Au-Sn compound AuSn2 in R-3m by r²SCAN+rVV10 -> mean atomic volume 24.6 Å3/atom [lab value: AuSn2 (Pbca): volume 23.72 Å³/atom (diffraction)]
actinium lanthanum thallium selenide AcLaTl2Se4 in P2/m by r2SCAN -> mean atomic volume 33.5 Å3/atom
Zn2SnTe2Se2 in P2, at p = 4 GPa by HSE06 -> mean atomic volume 26.6 Å3/atom
zirconium molybdenum nitride ZrMoN in P4/nmm, at p = 4 GPa by PBEsol -> mean atomic volume 13.0 Å3/atom
BaSrCd4Ag2Zn2 in Amm2 by HSE06 -> mean atomic volume 25.7 Å3/atom
yttrium scandium indium nitride YSc2In2N5 in Cm by r2SCAN -> mean atomic volume 12.5 Å3/atom
ordered Ga0.25Al0.75N in R-3m, under biaxial strain of -2% in the (0001) plane by TM -> mean atomic volume 8.2 Å3/atom
HgHCl in P1 by r²SCAN+D3(BJ) -> mean atomic volume 22.9 Å3/atom
Zr2VMo in Fm-3m by AM05 (remark: not the ground state) -> mean atomic volume 18.1 Å3/atom
HfWRuC in P-6m2 by r2SCAN -> mean atomic volume 13.8 Å3/atom
Mg-Cu-Al-Zn compound Mg8Cu2AlZn in P422 by r2SCAN -> mean atomic volume 18.9 Å3/atom
Au8OF6 in R-3 by r²SCAN+D3(BJ)-ATM -> mean atomic volume 15.4 Å3/atom
GaAl3N3As in R3m by PBEsol -> mean atomic volume 13.0 Å3/atom
MgY2Ag in Fm-3m by AM05 -> mean atomic volume 24.7 Å3/atom
Sr-Ir-Rh-In compound Sr2IrRhIn4 in Amm2 by PET-OMat-S (machine-learned potential) -> mean atomic volume 24.8 Å3/atom
Zr-Ga compound ZrGa2 in P6/mmm by HISS -> mean atomic volume 17.5 Å3/atom [lab value: ZrGa2 (Cmmm): volume 17.69 Å³/atom (diffraction)]
Zr4CdGa in I422, +1% uniaxial strain along [110] by r²SCAN+SOC -> mean atomic volume 21.5 Å3/atom
NaLiHgSiSe4 in I-4 by r2SCAN -> mean atomic volume 26.1 Å3/atom
GeBi2Se4 in R-3m by rVV10 -> mean atomic volume 28.2 Å3/atom
LiAg3TiSe2S2 in Cmm2 by PBEsol+U -> mean atomic volume 23.5 Å3/atom
Ti-Ru-Ir-Pt compound TiRuIrPt in Pmmm by PBEsol -> mean atomic volume 14.1 Å3/atom
barium titanium lead oxide Ba2TiPbO6 in Fm-3m by PBEsol -> mean atomic volume 13.9 Å3/atom
tin cobalt germanide SnCoGe in F-43m by r2SCAN -> mean atomic volume 17.0 Å3/atom
Sr-Pd-Cd compound SrPdCd4 in P-6m2 by PBEsol -> mean atomic volume 22.7 Å3/atom